First-principles data

When the (010) surface plane of AlNbO<sub>4</sub> (aluminum niobate) (No. 65) (d<sub>slab</sub> = 12.9 Å) is calculated with revPBE, the electron affinity (EA) is 5.22 eV.
We ran PBE on the Ga<sub>2</sub>AlNAs<sub>2</sub> (100) surface (No. 119) (d<sub>slab</sub> = 3.8 Å) and found that its electron affinity (EA) is 4.43 eV.
We ran PBEsol on a (110) film of CdGeAs<sub>2</sub> (cadmium germanium arsenide) (~8 Å thick, indexed on the ordered crystal's axes, outermost As replaced by N) and found that its electron affinity (EA) is 4.44 eV.
We ran PBE on the zinc-blende ZnSe (110) surface (d<sub>slab</sub> = 10.0 Å) and found that its electron affinity (EA) is 3.73 eV. As measured, it has an electron affinity of 4.12 eV ((110) face, photoemission ionisation energy minus band gap).
We ran PBEsol on the GeSiO<sub>4</sub> (110) surface (No. 20) (d<sub>slab</sub> = 10.0 Å) and found that its electron affinity (EA) is 4.48 eV.
When a two-dimensional (2D) nanosheet of Pt$_3$SSe$_4$Te is calculated with PBEsol (remark: doubtful), the electron affinity (EA) is 4.62 eV.
When a (001) film of HfO<sub>2</sub> (hafnium oxide) (≈8 Å thick, Hf → Si substitution at the outermost Hf sites) is calculated with PBE, the electron affinity (EA) is 3.81 eV.
We ran LDA on a sheet of MoSSe (No. 186) (2 monolayers) (remark: doubtful) and found that its electron affinity (EA) is 3.69 eV.